Computed values

BaBiO6SbSr (R3, No. 146) by LC-ωPBE → calculated band gap 8.2 eV
AlCaGa3O7 (P1, No. 1), +2% uniaxial strain along [010], other dimensions held by DD-RSH-CAM → calculated band gap 6.8 eV
ordered MgZn0.5Cd0.5PtO4 (Imm2, No. 44), -0.5% uniaxial strain along [010] by PBEsol → calculated band gap 0.9 eV
VWZr (Imma, No. 74) by HSE06 → calculated band gap 0.0 eV
Zr2Co2Ag (C2/m) by SOGGA → calculated band gap 0.0 eV
Na2SbTe4Y (P2/m, No. 10) by LDA → calculated band gap 0.9 eV
Sr2H4Se3S (Cm) by HSE06+D3(BJ) → calculated band gap 3.9 eV
germanium diselenide (GeSe2) (C222_1, No. 20) by DD-r2SCANH → calculated band gap 2.3 eV [experiment: GeSe2 (amorphous): optical gap 2.2 eV (optical absorption)]
ordered Zn2Sn0.25Ge0.75O4 (Cm, No. 8) by HSE06 → calculated band gap 2.6 eV
CoMnSe4Zn2 (P-42m, No. 111), +1.5% uniaxial strain along [001] by SCAN → calculated band gap 0.6 eV
AlNi2SbZr2 (I-42d, No. 122) by r2SCAN → calculated band gap 0.7 eV
Ga2InN3 (I-4m2, No. 119), +1.5% uniaxial strain along [001] by PBEsol → calculated band gap 0.6 eV
yttrium pentaphosphide (YP5) (P2_1/m, No. 11), +1.6% uniaxial strain along [010] by HSE06 → calculated band gap 0.7 eV
CsCuMgSe2 (Cmme, No. 67) by DD-RSH-CAM → calculated band gap 4.4 eV
CN2O2Y2 (P6_3/mmc, No. 194) by HSE06 → calculated band gap 5.2 eV
AlIn2Mg (I-4m2, No. 119), +1.5% biaxial strain in the (001) plane by PBEsol → calculated band gap 0.0 eV
NiSiTa (F-43m, No. 216), at 15 GPa by r2SCAN → calculated band gap 0.0 eV
AuCa4Cu (I422, No. 97), +2% biaxial strain in the (001) plane by HSE06 → calculated band gap 0.0 eV
Sr4GeSe5 (I4), on the lattice of Ca4GeSe5 by r2SCAN → calculated band gap 2.1 eV
wurtzite indium phosphide, -0.75% uniaxial strain along [1-100] by TASK → calculated band gap 1.8 eV [experiment: InP (P63mc): band gap 1.42 eV (nanostructure, 300 K, photoluminescence)]
In2Al2P3Sb (R3m), +1% biaxial strain in the (11-20) plane by PBEsol → calculated band gap 0.2 eV
TaIrGe (F-43m), on the lattice of TaIrSi by PBEsol → calculated band gap 0.9 eV [experiment: unstrained TaIrGe (cubic half-Heusler (LiAlSi-type), F-43m): band gap 1.64 eV (ceramic, 300 K, UV-vis diffuse reflectance)]
ordered AlP0.5As0.5 (R-3m, No. 166), on the lattice of Ga2PAs by HSE06 → calculated band gap 0.8 eV
ordered Si0.5Ge0.125Sn0.375 (P2, No. 3), +2.4% uniaxial strain along [001], other dimensions held by SOGGA → calculated band gap 0.0 eV
AgBaGaZn2 (Imm2, No. 44), at 2 GPa by HSEsol+SOC → calculated band gap 0.0 eV
spinel silicon nitride, +4.5% uniaxial strain along [111], other dimensions held by LAK → calculated band gap 3.9 eV [experiment: unstrained Si3N4 (c (cubic), Fd-3m): band gap 4.8 eV]
hexagonal Sb2Te, +2% biaxial strain in the (0001) plane by rVV10 → calculated band gap 0.0 eV
BrCl2Na3 (P-3m1, No. 164) by r2SCAN0 → calculated band gap 6.7 eV
Al2N3Sc (Cmc2_1, No. 36) by LDA → calculated band gap 2.5 eV
FrHPd (Cmcm, No. 63) by r2SCAN → calculated band gap 1.2 eV
indium (In) (P6_3/mmc, No. 194), started as P63/mmc by sX-LDA → calculated band gap 0.0 eV [experiment: In (I4/mmm): band gap 0 eV (a metal, no gap)]
Au2LiMg (Cmmm, No. 65) by PBEsol (remark: doubtful: it relaxed to a cell whose proportions differ from the given one's by over 8%) → calculated band gap 0.0 eV